Compound, Symmetry, System, Functional, Remark, Result, experiment
rhombohedral Ga2Al2PAs3, R3m, -, DFT-LDA, -, lattice constant a 3.934 Å; lattice constant c 38.55 Å, -
(110)-oriented rutile ZnF2 surface, P4_2/mnm, thickness t = 6.8 Å, PBE0@PBE, -, ionization potential 10.87 eV, -
3R-WS2, -, "nanosheet, 2 layers thick", r²SCAN, doubtful, ionization potential 5.46 eV, "WS2 (R3m): ionisation energy 5.74 eV (film, 1 layer)"
(11-20)-oriented wurtzite CdS surface, P6_3mc, thickness t = 10.5 Å, PBE+D3, -, computed smallest direct gap 1.719 eV, bulk CdS (P63mc): band gap 2.42 eV (bulk)
(100)-oriented monoclinic Mo2CoS4 surface, C2/m, thickness t = 16.9 Å, GGA-PBEsol, -, work function 3.87 eV, -
CaCdF4, Pmmn, "(100) surface, 3.9 Å film", PBE0@PBE, -, computed band gap 6.96 eV, -
CoPtGeSi, P21, "(100) surface, 8.9 Å film", GGA-PBEsol, -, surface energy 0.78 J/m², -
(010)-oriented orthorhombic B3SbAs2 surface, Imm2, thickness t = 20.9 Å, GGA-PBEsol, -, surface energy 1.70 J/m², -
BaGa4Se7, Pc, "neutral Li interstitial, 24-atom cell, from the pure elements", MACE-MPA-0 (machine-learned potential), -, defect formation energy -1.48 eV, -
tetragonal GdFe2Sb2, I4/mmm, -, PET-OMat-S (machine-learned potential), doubtful: it relaxed to a cell whose proportions differ from the given one's by over 8%, volume 20.9 Å³ per atom, -
ThSbTe, P4/nmm, "neutral Th vacancy, 24-atom cell", r²SCAN, -, mean outward shift of the defect site's first shell of neighbours 0.006 Å; largest shift of a host atom 0.097 Å, -
SnSiO4, Cmmm, "neutral Sn vacancy, 24-atom cell, from the pure elements", r2SCAN+D3(BJ), doubtful: it includes the strain energy of another functional's geometry, defect formation energy 10.35 eV, -
t-HfO2, -, -, MACE-MPA-0 (machine-learned potential), -, energy of formation -3.69 eV per atom, "HfO2 (monoclinic, P21/c): formation enthalpy -1144.7 kJ/mol, or -3.9547 eV/atom (298 K)"
(0001)-oriented rhombohedral Sc2O3 surface, R-3c, thickness t = 9.6 Å, r²SCAN, -, computed band gap 4.67 eV, "bulk Sc2O3 (cubic, Ia-3): band gap 6.0 eV"
(001)-oriented rock-salt LiCl surface, -, thickness t = 10.3 Å, PBE+D3, -, electron affinity 0.60 eV, -
Sc2Sb2Se3STe2, -, nanosheet, GGA-PBE, doubtful, electron affinity 4.66 eV, -
GaAlO3, R3c, "Ge substituting for Ga, 1 in 8", r²SCAN, -, computed widest gap near the Fermi level 3.455 eV; computed gap between filled and empty levels 0.000 eV, "GaAlO3 (alloy, R-3c): band gap 6.45 eV (film, XPS energy-loss onset)"
Ta4NbC5, R-3m, -, PET-OMAD-S (machine-learned potential), -, elastic constant C44 201.7 GPa; Poisson's ratio (Hill average) 0.283, -
(110)-oriented tetragonal NiW surface, P4/mmm, thickness t = 7.5 Å, GGA-PBEsol, -, mean distance to the nearest neighbour 2.519 Å; distance between the film's outermost nuclei 5.493 Å; shortest distance between two atoms 2.480 Å, -
Ag2CuIn, I-4m2, -, GGA-PBEsol, -, density of states within about 0.2 eV of the Fermi level 0.294 states/eV per atom; mean Fermi velocity 12.18 10⁵ m/s, -
(11-20)-oriented rhombohedral B2NP surface, R3m, thickness t = 5.8 Å, GGA-PBE, -, mean distance to the nearest neighbour 1.577 Å; distance between the film's outermost nuclei 5.481 Å; shortest distance between two atoms 1.436 Å, -
trigonal In3PAs2, P3m1, "P_{In}⁰ center (next to 4 As), supercell of 24 atoms", GGA-PBE, -, mean outward shift of the defect site's first shell of neighbours -0.159 Å; largest shift of a host atom 0.225 Å, -
monoclinic ZrSn3Se7S, Cm, -, DFT-LDA, -, energy of formation -0.56 eV per atom, -
tetragonal HfSnSi2O8, I-4m2, "Sb_{Si} center (site 2 of 2), 1 of 6 replaced", HSE06@PBE, -, computed widest gap near the Fermi level 1.832 eV; computed gap between filled and empty levels 1.272 eV; net spin moment of the cell 1 μB; largest spin moment on one atom 0.193 μB, -
(100)-oriented orthorhombic TiNiSi2 surface, Pmn2_1, thickness t = 5.7 Å, vdW-DF-cx, -, density of states within about 0.2 eV of the Fermi level 0.746 states/eV per atom, -
(010)-oriented orthorhombic LaAu surface, Cmcm, thickness t = 17.0 Å, GGA-PBE, doubtful: it includes the strain energy of another functional's geometry, surface energy 0.90 J/m², -
(100)-oriented orthorhombic Sn2SSe surface, Pmn2_1, thickness t = 8.2 Å, GGA-PBEsol, -, electron affinity 4.20 eV, -
(100)-oriented η2-AlCu surface, -, thickness t = 10.8 Å, GGA-PBEsol, -, computed band gap 0.00 eV, "bulk AlCu (C2/m): band gap 0 eV (metallic, no gap)"
(001)-oriented CrB-type NbB surface, Cmcm, thickness t = 9.5 Å, GGA-PBEsol, doubtful: it includes the strain energy of another functional's geometry, surface energy 3.55 J/m², -
Zn3SSeTe, P3m1, "neutral Zn vacancy (next to 1 S and 3 Te), 24-atom cell, from the pure elements", SevenNet-l3i5 (machine-learned potential), -, defect formation energy 1.68 eV, -
monoclinic AgP2VSe6, C2, "nanosheet, 2 layers thick", rev-vdW-DF2, -, largest spin moment on one atom 1.827 μB, -
cubic MoCoSi, F-43m, "H_{i}⁰ center, supercell size: 24 atoms, reference: pure elements", GGA-PBE, -, defect formation energy 0.79 eV, -